We ran TASK on In2Al5As5P2 (R3m) and found that its computed smallest valence-to-conduction band gap at the same k-point is 2.424 eV.
When S1 Se1 Te4 Zr2 (Pm, no. 6) is calculated with r²SCAN+D3(BJ), the density of electronic states g(E) within roughly 0.4 eV on either side of the Fermi level is 0.170 states/eV per atom, the highest Γ-point phonon frequency of the simulation cell is 328.1 1/cm and the E_mix (ref. ZrTe₂S and ZrTe₂Se, both P21/m) is 0.635 meV/atom.
When Al1 Ru1 (P2₁3, no. 198) (lattice parameters set to PtAl values) is calculated with HSE06, the computed band gap is 0.00 eV. In the lab, unstrained Al1 Ru1 (Pm-3m) shows a band gap of 0 eV (metallic, no gap).
When Co1 Si3 Ta8 (P422, no. 89) is calculated with r2SCAN, the average volume per atom is 15.9 Å^3/atom.
We ran DD-RSH-CAM on Cs3 P1 S3 (R3m, no. 160) and found that its computed band gap is 4.30 eV.
When LaPdGa2Al4 (P4/mmm) is calculated with PET-MAD-S 1.6 (machine-learned potential), the average volume per atom is 18.8 Å^3/atom.
We ran PBEsol on Cu2 Mg1 O4 (I4₁/amd, no. 141) (remark: without LO-TO splitting) and found that its top zone-centre optical mode is 686 1/cm.
When Al3 As4 In3 Sb2 (P3m1, no. 156) (under 3 GPa) is calculated with HSE06, the lowest zone-centre optic mode frequency (negative when imaginary) is 30.23 1/cm.